First-principles data

formula; space group; case; method; result; lab value
H₄Li₂Pd; I4/mmm, #139; -; PBEsol; theoretical energy gap 1.2 eV; -
MgGe2SnTe5; P3m1; -0.5% uniaxial strain along [0001]; rev-vdW-DF2; V/N 28 Å³/atom; -
CuMnRbS₂; I4̄m2, #119; -4.5% biaxial strain in the (001) plane, other dimensions held; PBE; "largest single-site spin moment (m_max) 4.051 μ_B; energy relative to the unstrained structure 31.15 meV atom⁻¹; mean in-plane stress (negative in compression) -5.415 GPa"; -
AuCu₂InSn₂; I4mm, #107; on the lattice of AgCu2AuSn2; PBE; DOS within ~0.2 eV of E_F 0.352 states/eV per atom; -
MoNb₂O₈W; C2/m, #12; +2.4% biaxial strain in the (100) plane, other dimensions held; PBE; "average distance from each atom to its closest neighbor 2.041 Å; smallest first-neighbour distance of molybdenum 2.052 Å; distance from molybdenum to the furthest atom in its first coordination sphere 2.112 Å"; -
hafnia; P4₂/mnm, #136; on the lattice of TiO2; LDA; "frequency of the lowest Γ-point optical mode (negative values denote imaginary frequencies) -228.8 1/cm; average ε_∞ 4.854; mean long-wavelength refractive index 2.203; birefringence (n_e − n_o) 0.072"; unstrained HfO2 (phase not stated): electronic permittivity 4 (from refractive index squared), refractive index 1.95 (infrared)
As₂Ga₇P₅; R3m, #160; +3% biaxial strain in the (10-10) plane, other dimensions held; PBE; "energy relative to the unstrained structure 19.58 meV atom⁻¹; mean in-plane stress (negative in compression) 4.659 GPa"; -
COTa₂; P6̄m2, #187; -; BLYP; DOS within ~0.2 eV of E_F 0.043 states/eV per atom; -
ReRu₃; P6₃/mmc, #194; -; PBEsol; "a-axis length 5.414 Å; unit-cell edge length c 4.282 Å; theoretical density 14.95 g cm⁻³; average distance from each atom to its closest neighbor 2.649 Å; smallest first-neighbour distance of ruthenium 2.649 Å; distance from ruthenium to the furthest atom in its first coordination sphere 2.713 Å"; -
O₈Si₃Zr; P4̄m2, #115; -3% biaxial strain in the (001) plane; rigid-ion Morse (force field); "energy relative to the unstrained structure 10.83 meV atom⁻¹; mean in-plane stress (negative in compression) -2.904 GPa"; -
Bi₂MgSe₄; -; 2D form; PBEsol; theoretical minimum direct band gap 1.459 eV; -
C₃NbTa₂; C2/c, #15; -; PET-OMat-S (machine-learned potential); V/N 11 Å³/atom; -
AlAsBN; P6̄m2, #187; at 3 GPa; LDA; V/N 14 Å³/atom; -
SnTiN2; R-3m; at 15 GPa; WC; theoretical energy gap 0.0 eV; -
CsCl-type RuTa; -; -; PBE; V/N 16 Å³/atom; volume 16.19 Å³/atom (diffraction)
Cu₂In₂NiPd; P6̄m2, #187; -; PET-OMat-S (machine-learned potential); frequency of the lowest Γ-point optical mode (negative values denote imaginary frequencies) -43.59 1/cm; -